BLYP predicts that trigonal Si4Ge3Sn [P3m1] has a density of states N(E) averaged over approximately EF ± 0.2 eV of 0.041 states/eV per atom. PBEsol predicts that tetragonal BaPbTi2O6 [I4mm] has a static k value of 228.5. PBEsol gives monoclinic Sn3GeO8 [C2/m] a computed E_gap of 0.55 eV. r2SCAN predicts that wurtzite GaAs [P63mc] has a frequency of the lowest Γ-point optical mode (negative values denote imaginary frequencies) of 60.33 1/cm. PBE predicts that trigonal Co10BGe6 [P-31m] has a lattice constant a of 6.788 Å and a lattice parameter c of 4.964 Å. r2SCAN+rVV10 gives Zr4CoAu [I422] (remark: doubtful: it includes the strain energy of another functional's geometry) a formation energy from the elements of -0.27 eV atom⁻¹. Experiment gives SnO2 (P42/mnm) a volume of 11.92 Å³/atom (diffraction). PET-MAD-S 1.6 (machine-learned potential) predicts that rutile SnO2 [P42/mnm] has an atomic volume of 12.1 A^3/atom. Experimentally, unstrained NaFeO2 (R-3m) has a saturation moment per atom of 1.25 μB (in a saturating field, pulsed-field magnetization to 25 T). LAK predicts that monoclinic NaFeO2 [C2/m] (+1.5% biaxial strain in the (001) plane) has a net magnetic moment μ of 0.00 μB per atom. In experiments on ZrN (cubic, Fm-3m) at ambient pressure, the density is 7.09 g/cm³ (298 K). In experiments on ZrN (fcc, Fm-3m) at ambient pressure, a = 4.6 Å. PBEsol gives rock-salt ZrN (at 8 GPa) a lattice constant a of 4.502 Å, a ρ of 7.660 g/cm^3, a ⟨dNN⟩ of 2.251 Å, a smallest first-neighbour distance of zirconium of 2.251 Å, a first-shell Zr bond distance (max.) of 2.251 Å and a volume strain εV of -2.752 %. PBE+U predicts that trigonal CaFe2Ge2O8 [P-3] has a net magnetic moment μ of 0.00 μB per atom. PBE gives willemite-II Si3N4 [I-43d] (+3% biaxial strain in the (001) plane, other dimensions held) a ⟨dNN⟩ of 1.788 Å, a smallest first-neighbour distance of nitrogen of 1.787 Å and a first-shell N bond distance (max.) of 1.795 Å. HSEsol predicts that an ultrathin sheet of ScInSb2S6 has a computed smallest direct gap of 1.959 eV. PBEsol predicts that tetragonal Sr2HfTiO6 [P4/mmm] (-1% biaxial strain in the (001) plane) has a lattice constant a of 5.584 Å, a lattice parameter c of 4.039 Å, a ρ of 6.562 g/cm^3, a ⟨dNN⟩ of 2.124 Å, a smallest first-neighbour distance of oxygen of 1.920 Å and a first-shell O bond distance (max.) of 2.028 Å. PBE predicts that orthorhombic NbMo3 [Cmmm] has a density of states N(E) averaged over approximately EF ± 0.2 eV of 0.503 states/eV per atom and a mean Fermi speed of 7.152 10⁵ m/s. PBEsol gives orthorhombic TlBiBr4 [Cmmm] a conduction-band effective mass of 0.37 m0. PBE predicts that CdZn3S2Te2 [Cmm2] (+1.5% uniaxial strain along [001]) has a harmonic average of the effective mass of holes over crystal directions of 0.202 m0, an E_strain of 0.706 meV/atom and a uniaxial tensile stress (negative in compression) of 0.596 GPa. PBEsol gives rhombohedral ZnHgF3 [R-3c] a frequency of the lowest Γ-point optical mode (negative values denote imaginary frequencies) of -26.39 1/cm. PBEsol gives cubic TaNi3 [Fm-3m] a frequency of the lowest Γ-point optical mode (negative values denote imaginary frequencies) of 153.1 1/cm. PET-OMAD-S (machine-learned potential) gives Ti2NbCN2 [Imm2] a bulk modulus B0 of 259 GPa. PBE gives tetragonal HfZrO4 [P-4m2] (+0.5% biaxial strain in the (001) plane) an E_strain of 0.978 meV/atom and an average in-plane normal stress (+ tensile, − compressive) of 2.762 GPa. r2SCAN+rVV10 predicts that antiperovskite Ca3PbO (+2% uniaxial strain along [110], other dimensions held) (remark: doubtful: the gap is so narrow that the bands may be crossed or inverted) has a computed smallest direct gap of 0.057 eV. PBE predicts that tetragonal Ti2PtNiGe2 [P-4m2] has a formation energy from the elements of -0.76 eV atom⁻¹. rev-vdW-DF2 gives rhombohedral Sn2Si3C5 [R3m] a lattice constant a of 3.093 Å, a lattice parameter c of 48.24 Å, a ρ of 4.757 g/cm^3 and a ⟨dNN⟩ of 1.873 Å. WC gives rhombohedral In4Se3S [R3m] (-2.4% biaxial strain in the (0001) plane) a computed E_gap of 0.54 eV.